Q: What does HSE06@PBE give for alpha-LiAlO2 (R-3m) (under -0.75% of biaxial strain in the (0001) plane ({111} on the underlying cubic axes))?
A: The calculated largest E_g near the Fermi energy is 8.572 eV and the calculated gap between the highest occupied and lowest unoccupied levels is 8.572 eV.

Task: estimate the LDA+U result for Bi substituting for Ge in Li2TiGeO5 (P4/nmm) (1 in 4).
Answer: calculated largest E_g near the Fermi energy 2.647 eV and calculated gap between the highest occupied and lowest unoccupied levels 0.297 eV

Q: What does PBE0 give for Cd5S3Se2 (Cm)?
A: The calculated largest E_g near the Fermi energy is 2.310 eV and the calculated gap between the highest occupied and lowest unoccupied levels is 2.310 eV.

Q: What does HSE06 give for TiZrBa2O6 (P4mm)?
A: The calculated largest E_g near the Fermi energy is 4.047 eV and the calculated gap between the highest occupied and lowest unoccupied levels is 4.047 eV.
As measured, TiZrBa2O6 (alloy, Pm-3m) has a band gap of 3.3 eV (diffuse reflectance).

Q: What does HSE06@PBE give for a neutral Li-on-Ag antisite (LiAg) (8-fold site) in Ag3LiO2 (Ibam) (simulation box of 24 atoms)?
A: The calculated largest E_g near the Fermi energy is 1.732 eV and the calculated gap between the highest occupied and lowest unoccupied levels is 1.732 eV.

Q: What does HSE06 give for InSc6YN8 (Cmmm)?
A: The calculated largest E_g near the Fermi energy is 1.481 eV and the calculated gap between the highest occupied and lowest unoccupied levels is 1.481 eV.

Task: estimate the LDA result for a neutral Sn monovacancy (VSn) in tetragonal rutile SnO2 (+2% biaxial strain in the (001) plane, 24-atom supercell).
Answer: calculated largest E_g near the Fermi energy 0.814 eV and calculated gap between the highest occupied and lowest unoccupied levels 0.000 eV
Measurements on SnO2 (P42/mnm) find a band gap of 3.5 eV (n-type electrode).

Task: estimate the r²SCAN+rVV10 result for Zn on the Ga site (ZnGa) in AlGaIn2N4 (P21) (1-in-4 replacement).
Answer: calculated largest E_g near the Fermi energy 1.212 eV and calculated gap between the highest occupied and lowest unoccupied levels 0.000 eV